Simulation summary

| compound | space group | case | method | remark | result | measured |
|---|---|---|---|---|---|---|
| Hg3Zn12S3AsSe11 | Cm, No. 8 | - | HSE | - | calculated widest gap near the Fermi level 1.154 eV; calculated gap between filled and empty levels 0.000 eV | - |
| orthorhombic barium silicide | Pnma, No. 62 | ruthenium-for-silicon substitution (site 2 of 3), substituted fraction x = 1/16 | HSE | - | calculated widest gap near the Fermi level 0.330 eV; calculated gap between filled and empty levels 0.330 eV | undoped BaSi2 (orthorhombic, BaSi2 type, Pnma): band gap 1.3 eV (300 K, indirect; one of two listed values) |
| YCu3Se3 | R-3, No. 148 | magnesium-for-copper substitution, substituted fraction x = 1/12 | HSE | doubtful | calculated widest gap near the Fermi level 1.886 eV; net spin moment of the cell 0.250 μB; largest spin moment on one atom 0.056 μB | undoped YCu3Se3 (trigonal, P-3): band gap 0.88 eV (thermal gap from conductivity) |
| pyrochlore lanthanum stannate | - | tellurium-for-tin substitution, substituted fraction x = 1/8 | HSE | - | calculated widest gap near the Fermi level 2.740 eV; calculated gap between filled and empty levels 2.740 eV | undoped La2Sn2O7 (pyrochlore, Fd-3m): band gap 4.5 eV |
| Cs2KRhCl6 | Fm-3m, No. 225 | - | DD-RSH-CAM | - | calculated widest gap near the Fermi level 6.109 eV; calculated gap between filled and empty levels 6.109 eV | - |
| HBiSe2O6 | Cmc2_1, No. 36 | neutral oxygen vacancy (site 3 of 4), 60-atom simulation cell | r2SCAN+D3(BJ) | - | calculated widest gap near the Fermi level 2.512 eV; calculated gap between filled and empty levels 2.512 eV | - |
| FeIn2Se4 | I-4 | Cu substituting for Fe, 1 in 5 | HSE | doubtful | calculated widest gap near the Fermi level 1.187 eV; calculated gap between filled and empty levels 1.187 eV | - |
| AgCu2PS4 | Pmn2_1, No. 31 | bromine-for-sulfur substitution (site 1 of 3), substituted fraction x = 1/16 | HSE | - | calculated widest gap near the Fermi level 1.041 eV; calculated gap between filled and empty levels 0.847 eV; net spin moment of the cell 1 μB; largest spin moment on one atom 0.218 μB | - |
| Ca6GeO8 | Fm-3m, No. 225 | - | SOGGA11 | - | calculated widest gap near the Fermi level 3.994 eV; calculated gap between filled and empty levels 3.994 eV | - |
| NaBa3BiO6 | R-3c, No. 167 | silver-for-sodium substitution, substituted fraction x = 1/4 | HSE | - | calculated widest gap near the Fermi level 2.915 eV; calculated gap between filled and empty levels 2.915 eV | - |
| K2PbZrSe4 | P2/m, No. 10 | silver-for-potassium substitution (site 1 of 2), substituted fraction x = 1/8 | HSEsol | - | calculated widest gap near the Fermi level 1.019 eV; calculated gap between filled and empty levels 1.019 eV | - |
| CsPdCl3 | Ibam, No. 72 | - | HSE | - | calculated widest gap near the Fermi level 3.179 eV; calculated gap between filled and empty levels 3.179 eV | - |
| BaIn2S2Se2 | Cccm, No. 66 | - | optB88-vdW | - | calculated widest gap near the Fermi level 2.086 eV; calculated gap between filled and empty levels 2.086 eV | - |
| MgCd2ZnS4 | I-4, No. 82 | neutral zinc antisite on the cadmium site (site 2 of 2), 32-atom simulation cell | LDA | - | calculated widest gap near the Fermi level 1.758 eV; calculated gap between filled and empty levels 1.758 eV | - |
| yttrium indate (YInO3) | P6_3cm, No. 185 | sulfur-for-oxygen substitution (site 3 of 4), substituted fraction x = 1/18 | r²SCAN | - | calculated widest gap near the Fermi level 2.290 eV; calculated gap between filled and empty levels 2.290 eV | undoped YInO3 (P63cm): band gap 3.8 eV (powder, diffuse reflectance edge) |
| NaMg2InSe4 | I-42m, No. 121 | lead-for-indium substitution, substituted fraction x = 1/5 | HSE | - | calculated widest gap near the Fermi level 1.171 eV; calculated gap between filled and empty levels 0.707 eV; net spin moment of the cell 1 μB; largest spin moment on one atom 0.149 μB | - |